DFT results

Task: estimate the r2SCAN+U result for perovskite TlCrO$_3$.
Answer: energy of formation -1.61 eV/atom

Q: What does RPBE give for the (001) surface plane of neodymium aluminum germanide (Nd$_2$AlGe$_6$) (C2/m)?
A: The adsorption energy of H by RPBE is 0.13 eV.

Task: estimate the DFT-r2SCAN result for Ti2VPt5 (Ibam).
Answer: energy of formation -0.89 eV/atom

Q: What does DFT-HSE06 give for a neutral vacancy on the O sublattice in O3-NaScO$_2$ (R$\bar{3}$m) (O-rich)?
A: The defect formation energy is 6.84 eV.

Measurements on Zn (P63/mmc) find a work function of 4.34 eV (approximate, surface-state dependent, photoelectric effect).
Q: What does r2SCAN+rVV10 give for a (10$\bar{1}$0)-oriented hexagonal close-packed zinc metal surface?
A: The work function is 4.32 eV.

Q: What does r2SCAN+rVV10 give for a (011)-oriented β-dialuminium titanium pentaoxide surface (Cmcm)?
A: The semilocal electron affinity is 3.64 eV and the semilocal ionisation energy is 7.10 eV.

Q: What does DFT-r2SCAN give for MgGeTeO$_6$ (P4$_2$nm)?
A: The density is 5.77 g/cm³, the energy above competing phases is 5 meV/atom and the cohesive energy is 4.55 eV/atom.

Task: estimate the DFT-r2SCAN result for the (10$\bar{1}$1) surface plane of Ti$_2$Sn intermetallic (P$\bar{6}$2m).
Answer: surface energy 1.34 J/m2

In experiments on NaNiO2 (C2/m), the bulk modulus is 119.6 GPa (monoclinic Jahn-Teller distorted layered, 290 K, high-pressure neutron powder diffraction).
Task: estimate the DFT-PBEsol result for O'3-sodium nickel dioxide.
Answer: bulk modulus 123 GPa

Q: What does DFT-r2SCAN give for Ba11Bi9O30 (P-1)?
A: The elongation of the equilibrium shape is 1.07, the flatness of the equilibrium shape is 1.034, the share of the equilibrium shape on its main form of face is 17 %, the mean surface energy of the equilibrium shape is 0.70 J/m², the formation energy of a 5 nm particle is -1.945 eV per atom and the sphericity of the equilibrium shape is 0.94.

Q: What does r2SCAN+rVV10 give for Ti3GeO8 (C222)?
A: The net moment is 0.00 μB/atom.

Task: estimate the DFT-HSE06 result for In27SbP26 (F-43m).
Answer: calculated band gap 1.29 eV